Lu3NiAl3Ge2 (space group No. 189) by MACE-MPA-0 (machine-learned potential) -> volume per atom 18.3 Å3/atom
RuPt2Ni2Ga5 (space group No. 99), at 6 GPa by DFT (r2SCAN) -> volume per atom 13.0 Å3/atom
Mn3NiAl4 (space group C2/m) by PET-OMat-S (machine-learned potential) (remark: doubtful: it relaxed to a cell whose proportions differ from the given one's by over 8%) -> volume per atom 12.8 Å3/atom
Cr2Co3 (space group No. 139), at 10 GPa by DFT-PBEsol -> volume per atom 10.0 Å3/atom
Sc4O (space group No. 64) by DFT-PBEsol -> volume per atom 18.7 Å3/atom
CoPSe (space group P213) by DFT-PBEsol -> volume per atom 14.0 Å3/atom
Li2InBiBr6 (space group No. 148) by TM -> volume per atom 32.0 Å3/atom
copper aluminum disulfide (CuAlS2) (space group No. 84) by DFT-PBEsol -> volume per atom 22.4 Å3/atom; vs experimental value: CuAlS2 (I-42d): volume 18.38 Å³/atom (diffraction)